DFT results

When HfB2O5 (P21/c) is calculated with BEEF-vdW, the bulk modulus B is 218 GPa. Experiment gives it a bulk modulus of 223 GPa (single crystal, synchrotron single-crystal X-ray diffraction in a diamond anvil cell).